Zr2Co2Ag in Immm, on the lattice of Zr2Co2Cu
functional: PET-OMat-S (machine-learned potential)
remark: without LO-TO splitting
highest Γ-point phonon frequency: 304 cm^-1

orthorhombic Hf<sub>2</sub>ZrTa<sub>3</sub>Ti<sub>6</sub> in Cmmm
functional: r2SCAN
remark: without LO-TO splitting
highest Γ-point phonon frequency: 280 cm^-1

InGa2BP4 in R3m, -0.5% biaxial strain in the (0001) plane
functional: PBEsol
remark: without LO-TO splitting
highest Γ-point phonon frequency: 709 cm^-1

tetragonal ordered Al<sub>0.75</sub>Ga<sub>0.25</sub>N in P-4m2
functional: PBEsol
remark: without LO-TO splitting
highest Γ-point phonon frequency: 812 cm^-1

orthorhombic TiNbAl<sub>4</sub> in Amm2
functional: SevenNet-l3i5 (machine-learned potential)
remark: without LO-TO splitting
highest Γ-point phonon frequency: 343 cm^-1

Zn2GeO4 in I-42m
functional: r2SCAN
remark: without LO-TO splitting
highest Γ-point phonon frequency: 757 cm^-1
lab value: Zn2GeO4 (R-3): highest zone-centre phonon 802 cm⁻¹ (micro-Raman)

rhombohedral Nb<sub>2</sub>GaP in R-3m, constrained to the Zr<sub>2</sub>GaP lattice
functional: PET-MAD-S 1.6 (machine-learned potential)
remark: without LO-TO splitting
highest Γ-point phonon frequency: 357 cm^-1

tetragonal LaIrSiP in P4/nmm
functional: MACE-MPA-0 (machine-learned potential)
remark: without LO-TO splitting
highest Γ-point phonon frequency: 476 cm^-1

tetragonal bismuth oxytelluride in I4/mmm, biaxially strained by +0.8% in the (001) plane
functional: HSE06
remark: without LO-TO splitting
highest Γ-point phonon frequency: 388 cm^-1

Ag3SO4F in P-43m, -3% uniaxial strain along [110], other dimensions held
functional: HSE06
remark: without LO-TO splitting
highest Γ-point phonon frequency: 1103 cm^-1

tetragonal ordered W<sub>0.5</sub>Mo<sub>0.5</sub>Ru in P4/mmm
functional: PBEsol
remark: without LO-TO splitting
highest Γ-point phonon frequency: 220 cm^-1

rhombohedral In<sub>2</sub>GaAlAs<sub>4</sub> in R3m
functional: PBEsol
remark: without LO-TO splitting
highest Γ-point phonon frequency: 355 cm^-1